Calculated properties

Within TM, Li2GeF6 (P-31m) is found to have a volume of 9.5 Å³/atom. Experimentally, Li2GeF6 (P321) has a volume of 10.48 Å³/atom (diffraction).

Ti4GaAlN2 (P-6m2) was studied in PET-MAD-S 1.6 (machine-learned potential), where its elastic constant C44 equals 136.0 GPa, its Poisson's ratio (Hill average) equals 0.170, its longitudinal speed of sound in a polycrystal equals 7.691 km/s, its transverse speed of sound in a polycrystal equals 4.848 km/s and its elastic Debye temperature equals 674.8 K.

Within HSE06, K4ZnSb2 (R-3m) is found to have a theoretical band gap of 1.49 eV.

TiRh3In2 (P4/mmm) was studied in PBEsol, where its lattice constant a equals 3.073 Å, its lattice constant c equals 9.982 Å, its density equals 10.33 g/cm³ and its mean distance to the nearest neighbour equals 2.692 Å.

Mg4RhCu (I422) was studied in LDA (remark: doubtful: it includes the strain energy of another functional's geometry), where its energy of formation equals -0.28 eV/atom.

Y3Au3Ag3Al2Ga (Imm2) was studied in PBEsol, where its density of states within about 0.4 eV of the Fermi level equals 0.381 states/eV per atom, its highest zone-centre vibration of the computed cell equals 220.9 cm⁻¹ and its energy of mixing from YAuAgAl and YAuAgGa in the F-43m structure equals -5.695 meV/atom.

TaW2Ru (Pm) was studied in optB86b-vdW, where its energy of formation equals 0.01 eV/atom.

Rh3NiAl4 (P4/mmm) was studied in MACE-MPA-0 (machine-learned potential), where its lowest optical phonon at the zone centre (negative if imaginary) equals 88.11 cm⁻¹.